With DFT (r2SCAN), we obtain for orthorhombic SnWO₅ (space group Pmc2₁, #26) (uniaxial strain ∥ [001]: +2%) a strain energy of 0.692 meV/atom and a uniaxial stress σ (positive in tension) of 0.697 GPa.

Calculations on monoclinic ordered Hf₀.₃₇₅Ti₀.₆₂₅N (space group P2/m, #10) (+2% biaxial strain parallel to (001)) with DFT (PBEsol) yield a mean atomic volume of 10 A^3/atom.

Calculations on willemite-II Si₃N₄ (uniaxial strain ∥ [111]: +1%) with DFT (LDA) yield a strain energy of 1.413 meV/atom and a uniaxial stress σ (positive in tension) of 5.027 GPa.

With HSE06@PBE, we obtain for an atomically thin sheet of GeS (biaxial strain ε_∥ = -3%) a calculated band gap E_g of 1.8 eV.

With DFT (PBE), we obtain for tetragonal RbAgCuBr₄ (space group P4₂/mmc, #131) (remark: doubtful: it includes the strain energy of another functional's geometry) a relative energy E_rel (reference: I4̄m2 ordering) of 0.311 meV/atom.

With PBE0@PBE, we obtain for rhombohedral AuLi₅Cl₆ (space group R3, #146) (+2.4% [0001] uniaxial strain, lateral dimensions fixed) a calculated band gap E_g of 4.8 eV.

With PET-OMat-S (machine-learned potential), we obtain for rhombohedral ZnGeN₂ (space group R3̄m, #166) a C44 of 23.33 GPa, a ν (Hill average) of 0.341, a v_L (polycrystal) of 6.377 km s⁻¹, a polycrystalline transverse sound velocity of 3.131 km s⁻¹ and a Θ_D (elastic) of 488.3 K.

With PBE0@PBE, we obtain for rocksalt NaCl (space group Fm3̄m, #225) a calculated band gap E_g of 7.3 eV. Experiment gives it a band gap of 8.9 eV.

Calculations on trigonal MgCd₃S₂Te₂ (space group P3m1, #156) with DFT (PBE) yield a volumetric mass density of 4.692 g/cc, a mean distance to the closest neighbouring atom of 2.633 angstrom, a lattice parameter a of 4.401 angstrom, a c of 14.37 angstrom and a mean bond length between the Cd site and its 4 nearest neighbours of 2.747 angstrom.

With DFT (PBEsol), we obtain for orthorhombic MgCdSSe (space group Pmm2, #25) (-2% biaxial strain parallel to (001)) a mean atomic volume of 25 A^3/atom.

Calculations on trigonal ordered Sn₀.₂Si₀.₈C (space group P3m1, #156) (+0.8% biaxial strain parallel to (0001)) with DFT (PBEsol) yield a lattice parameter a of 3.200 angstrom, a c of 13.04 angstrom, a volumetric mass density of 4.182 g/cc, a mean distance to the closest neighbouring atom of 1.903 angstrom, a minimum distance from Sn to its nearest neighbors of 2.059 angstrom and a maximum first-shell Sn–neighbour separation r_max of 2.193 angstrom.

Calculations on cubic NiZnSb (space group F4̄3m, #216) (uniaxial strain ∥ [111]: +1.5%) with PET-MAD-S 1.6 (machine-learned potential) yield a strain energy of 1.488 meV/atom and a uniaxial stress σ (positive in tension) of 1.904 GPa.

With PET-OMat-S (machine-learned potential), we obtain for hexagonal Nb₅C₆ (space group P6₃/mcm, #193) a bulk modulus B_0 of 235 GPa.

With DFT (PBEsol), we obtain for MoHfCN (space group R3m) (on the lattice of TiHfCN) a mean distance to the closest neighbouring atom of 2.175 angstrom and a mean bond length between the Mo site and its 6 nearest neighbours of 2.198 angstrom.

With DFT (PBE), we obtain for CaMgSn2 (space group P4/mmm) (on the lattice of CaZnSn2) a N(E) within ~0.2 eV of E_F of 0.417 states/eV per atom.

With r2SCAN+D3(BJ), we obtain for monoclinic SnGe₂SiO₈ (space group C2/m, #12) a calculated direct band gap of 2.974 eV.

With SevenNet-0+D3(BJ) (machine-learned potential), we obtain for trigonal ordered SnS₀.₆Se₁.₄ (space group P3m1, #156) (-3% biaxial strain parallel to (0001)) a mean atomic volume of 23 A^3/atom.

With DFT (PBEsol), we obtain for hexagonal Li₇Mg (space group P6̄m2, #187) (+1.6% biaxial strain parallel to (0001)) (remark: doubtful: the k-mesh, or the interpolation on it, may be too coarse) a c of 4.990 angstrom, a volumetric mass density of 0.735 g/cc, a mean distance to the closest neighbouring atom of 3.065 angstrom, a minimum distance from Li to its nearest neighbors of 3.064 angstrom, a maximum first-shell Li–neighbour separation r_max of 3.106 angstrom and a strain component in the direction normal to (0001) of -0.822 %.

Calculations on CsLuTi2O6 (space group Amm2) (at 4.5 GPa) with DFT (r2SCAN) yield a maximum first-shell Cs–neighbour separation r_max of 3.045 angstrom and a ΔV/V of -4.168 %.

Calculations on rhombohedral FeBr₃ (space group R3̄, #148) with rVV10 yield a mean atomic volume of 27 A^3/atom.

Calculations on orthorhombic HfWO₅ (space group Pmn2₁, #31) (uniaxial strain ∥ [100]: -1%) with SevenNet-0+D3(BJ) (machine-learned potential) yield a strain energy of 1.077 meV/atom and a uniaxial stress σ (positive in tension) of -2.389 GPa.

Calculations on rhombohedral In₂Ga₂AlSb₅ (space group R3m, #160) (+0.75% biaxial strain parallel to (0001)) with HSE03 yield a calculated band gap E_g of 0.0 eV.

With PBE+D3(BJ), we obtain for hexagonal ordered MoS₀.₅Se₁.₅ (space group P6̄m2, #187) ((0001) plane strained biaxially by -1.5%, remaining dimensions unchanged) a reciprocal of the direction-averaged inverse hole effective mass of 1.256 mₑ, a strain energy of 7.003 meV/atom and a mean in-plane stress σ_∥ (positive = tensile) of -3.837 GPa.

Calculations on rhombohedral HgGeO₃ (space group R32, #155) with r2SCAN+D3(BJ) (remark: doubtful: it includes the strain energy of another functional's geometry) yield an E_form of -1.1 eV/atom.

Calculations on orthorhombic ZnSiO₃ (space group Imm2, #44) (relaxed from the Imm2 structure) with MACE-MPA-0 (machine-learned potential) yield a Voigt–Reuss–Hill shear modulus of 94.45 GPa, an E_Hill of 243.7 GPa, a ν (Hill average) of 0.290, a v_L (polycrystal) of 7.894 km s⁻¹, a polycrystalline transverse sound velocity of 4.292 km s⁻¹ and a Θ_D (elastic) of 681.3 K.

With DFT (PBE), we obtain for orthorhombic YFeCu (space group Imma, #74) (remark: doubtful) a lattice parameter a of 5.073 angstrom and a cell length b of 5.188 angstrom.

With PET-OMat-S (machine-learned potential), we obtain for antiperovskite Sc3InN (space group Pm-3m) a mean atomic volume of 18 A^3/atom. Measurements on it find a volume of 17.60 Å³/atom (diffraction).

With MACE-MPA-0 (machine-learned potential), we obtain for CuSe (space group P4/nmm) (remark: doubtful: it includes the strain energy of another functional's geometry) an E_form of -0.1 eV/atom. As measured, CuSe (P63/mmc) has a formation enthalpy of -39.5 kJ/mol (298 K).

With DFT (PBE), we obtain for rutile IrO₂ (+2% [001] uniaxial strain, lateral dimensions fixed) a N(E) within ~0.2 eV of E_F of 0.533 states/eV per atom, a strain energy of 7.892 meV/atom and a uniaxial stress σ (positive in tension) of 11.76 GPa.

With DFT (PBEsol), we obtain for GeSi6C7 (space group R3m) a volumetric mass density of 3.651 g/cc, a mean distance to the closest neighbouring atom of 1.892 angstrom, a lattice parameter a of 3.102 angstrom, a c of 53.27 angstrom and a mean bond length between the Ge site and its 4 nearest neighbours of 1.939 angstrom.

Calculations on monoclinic Ti₂NbN₃ (space group C2/m, #12) (-3% biaxial strain parallel to (001)) with MACE-MPA-0 (machine-learned potential) yield a strain energy of 22.39 meV/atom and a mean in-plane stress σ_∥ (positive = tensile) of -12.57 GPa.

Calculations on TaNbWC3 (space group Imm2) with DFT (PBEsol) yield a lattice parameter a of 3.114 angstrom, a cell length b of 4.409 angstrom, a c of 9.371 angstrom, a volumetric mass density of 12.74 g/cc and a mean distance to the closest neighbouring atom of 2.195 angstrom.